compound  space group  case  method  result  lab value
Rb2SnO2  P212121  -  r²SCAN  volume 24.4 Å³/atom  volume 24.10 Å³/atom (diffraction)
rutile stannic oxide  -  (110) plane strained biaxially by +1.5%  GGA-PBEsol  conduction-band effective mass 0.16 m0  unstrained SnO2 (P42/mnm): electron mass 0.3 m_e (density-of-states)
AgInSn  P3m1  -  GGA-PBEsol  volume 22.5 Å³/atom  -
alpha-Sn  Fd-3m  -1% biaxial strain in the (001) plane  GGA-PBEsol  N(E) within ~0.2 eV of EF 0.061 states/eV per atom; ΔE vs. the undeformed cell 1.581 meV per atom; direction-averaged in-plane stress σip (positive for tension) -0.629 GPa  -